First-principles data

β-gallium(III) oxide (1 0 0) (17.9 Å slab) was studied in DFT (PBEsol), where its surface energy per unit area equals 0.6 J/m^2.
Within DFT (PBE), the (110) surface of rock-salt LuSe (space group Fm-3m) (4.0 Å film) is found to have a computed band gap Eg of 0.0 eV.
Within SevenNet-0 (machine-learned potential), Ga_Si in HfNi2Si2 (space group I4/mmm) (site fraction 1/10) is found to have a ΔE_sub of 0.9 eV.
Pb2SnSSe2 (11-20) (space group P3m1) (8.6 Å slab) was studied in HSE06 hybrid DFT, where its computed lowest direct bandgap equals 1.720 eV.
Within DFT (PBE), a neutral F interstitial in Sn2GeSi3N8 (space group Imm2) (28-atom cell, from the pure elements) is found to have a ΔEf of 0.1 eV.
Within DFT (PBEsol), Ba_Rb in vacancy-ordered double perovskite rubidium hexachloropalladate (space group Fm-3m) (site fraction 1/8) is found to have a computed max. energy gap near EF of 1.144 eV and a computed energy gap between occupied and unoccupied states of 0.000 eV.
In2SeS (space group P-3m1) was studied in optB86b-vdW, where its electron effective mass equals 0.09 mₑ.
β-MoGe2 (space group I4/mmm) was studied in DFT (PBEsol), where its density of electronic states g(E) within roughly 0.4 eV on either side of the Fermi level equals 0.274 states/eV per atom.
Within revPBE, Hf3ZrO8 (space group P1) is found to have a computed band gap Eg of 3.9 eV.
Within DFT (PBEsol), AgBP2S6 (space group C2) is found to have a reciprocal of the direction-averaged inverse hole effective mass of 0.883 mₑ.
Within DFT (PBEsol), the (100) surface of Li3PS4 (space group I-42m) (8.3 Å film) is found to have an electron affinity of 3.7 eV.
Within DFT-LDA, fcc palladium is found to have an atomic volume of 14 Å³/atom. Measurements on Pd (Fm-3m) find a volume of 14.75 Å³/atom (diffraction).
YMnSi (1 0 0) (space group P4/nmm) (9.7 Å slab) was studied in DFT (PBE), where its total magnetic moment per atom equals 0.7 μB per atom.
Within DFT (PBE), neutral V_Al (14-fold site) in LuCu4Al8 (space group Immm) (26-atom supercell) is found to have a density of electronic states g(E) within roughly 0.4 eV on either side of the Fermi level of 0.272 states/eV per atom.
Within DFT (PBEsol), Cu substituting for Mg in MgAl2TiO6 (space group P-3m1) (1 in 4) (remark: doubtful: the moment doesn't fit the electron count, so bands are partly filled on this k-mesh) is found to have a total magnetic moment per cell of 1.25 μB and a largest single-site spin moment (m_max) of 0.774 μB.
Within PBE+D3(BJ), ZnHgSSe (11-20) (space group P3m1) (4.1 Å slab) is found to have an ionization potential (IP) of 6.0 eV.
Within DFT (PBE), Ga substituting for Pb (site 2 of 4) in PbSiC2 (space group P3m1) (8.33% Ga) is found to have a computed max. energy gap near EF of 0.352 eV and a computed energy gap between occupied and unoccupied states of 0.000 eV.
A free-standing 2D crystal of GaSe (gallium selenide) (space group P-6m2) (2 monolayers) was studied in PBE+D3(BJ), where its computed band gap Eg equals 1.5 eV. Experiment gives GaSe (monolayer, P-6m2) a band gap of 3.5 eV (monolayer, film, scanning tunnelling spectroscopy).
A free-standing 2D crystal of WSTe (space group R3m) (2 monolayers) was studied in rev-vdW-DF2, where its cleaving energy equals 0.6 J/m^2.
Within DFT (PBEsol), MgZn5O6 (space group P31m) is found to have an atomic volume of 12 Å³/atom.
Within DFT-LDA, CuSnO2 (space group P4mm) (remark: doubtful: it includes the strain energy of another functional's geometry) is found to have an E_f of -1.0 eV per atom.
A (001) film of Ag2Al3 (about 10 Å thick (on the ordered crystal's own axes), with Ga for the outermost Al) was studied in DFT (PBE) (remark: doubtful), where its density of electronic states g(E) within roughly 0.2 eV on either side of the Fermi level equals 0.440 states/eV per atom.
Within PBE+D3(BJ), As_S in WSSe (space group P-6m2) (site fraction 1/8) is found to have a lattice parameter a of 3.232 angstrom, a lattice constant c of 12.33 angstrom, an average nearest-neighbor distance at the 3-coordinate dopant site of 2.543 angstrom and a change in average atomic volume of -0.025 %.
Within WC, neutral V_Li (next to 4 In and 4 Li) in Li2AgIn (space group F-43m) (32-atom supercell) is found to have a density of electronic states g(E) within roughly 0.4 eV on either side of the Fermi level of 0.339 states/eV per atom.